At the revPBE level, full-Heusler MnRu2Si shows a site-resolved spin magnetic moment of Mn of 3.00 μ_B. Experimentally, BaMnF4 (Cmc21) has an ordered moment of 4.8 μB (for Mn, neutron diffraction). At the BLYP level, BaMnF4 (barium manganese tetrafluoride) in Cmc2_1 shows a site-resolved spin magnetic moment of Mn of 4.12 μ_B. At the B3LYP level, Mn2BiO5 in Pbam shows a site-resolved spin magnetic moment of Mn of 3.25 μ_B. At the r2SCAN+D4 level, cubic elpasolite MnKCs2F6 shows a site-resolved spin magnetic moment of Mn of 3.26 μ_B. At the PBE+U level, α-manganese(II) molybdate shows a site-resolved spin magnetic moment of Mn of 4.21 μ_B. When MnGa4 (Im-3m) is measured, the ordered moment is 0.8 μB (for Mn, at 1.5 K, by neutron powder diffraction, on a polycrystal). At the SCAN level, MnGa4 in Im-3m shows a site-resolved spin magnetic moment of Mn of 1.68 μ_B. Experiment gives MnAl2O4 (Fd-3m) an ordered moment of 3.3 μB (spinel, for Mn, neutron diffraction). According to DFT-PBE, galaxite (manganese(II) aluminate) has a site-resolved spin magnetic moment of Mn of 3.87 μ_B. In experiments on Mn2VAl (Fm-3m), the ordered moment is 1.5 μB (L21, for Mn, 298 K, neutron powder diffraction) and the ordered moment is 0.9 μB (for V, by neutron diffraction). According to DFT-r2SCAN, Heusler Mn2VAl in Fm-3m has a site-resolved spin magnetic moment of Mn of 3.30 μ_B and a site-resolved spin magnetic moment of V of 2.03 μ_B. Experiment gives MnS2 (Pa-3) an ordered moment of 5 μB (pyrite, for Mn). According to DFT-PBEsol, hauerite (MnS2) in Pa-3 has a site-resolved spin magnetic moment of Mn of 1.02 μ_B. As measured, NiMn (ordered, alternate (001) Ni and Mn layers) has an ordered moment of 4 μB (for Mn, neutron diffraction). According to optB88-vdW, NiMn in P4/mmm has a site-resolved spin magnetic moment of Mn of 3.03 μ_B and a site-resolved spin magnetic moment of Ni of 0.00 μ_B. In the lab, BaMnO3 (P63/mmc) shows an ordered moment of 1.31 μB (for Mn, 1.7 K, neutron powder diffraction). At the revPBE level, BaMnO3 (barium manganese trioxide) in P6_3mc shows a site-resolved spin magnetic moment of Mn of 2.27 μ_B. As measured, MnS (F-43m) has an ordered moment of 5 μB (β, zinc blende, for Mn). At the PBE+U level, beta-MnS in F-43m shows a site-resolved spin magnetic moment of Mn of 4.33 μ_B. At the HSEsol level, MnCu6La4S10 in P-1 shows a site-resolved spin magnetic moment of Mn of 4.39 μ_B. When MnO (Fm-3m) is measured, the ordered moment is 4.7 μB (rock-salt, for Mn). At the B3LYP level, rock salt manganous oxide shows a site-resolved spin magnetic moment of Mn of 4.25 μ_B. According to DFT-PBEsol, manganese germanium phosphide chalcopyrite has a site-resolved spin magnetic moment of Mn of 3.13 μ_B. According to optB88-vdW, Ta2Mn3O8 in I4_1/a has a site-resolved spin magnetic moment of Mn of 4.08 μ_B.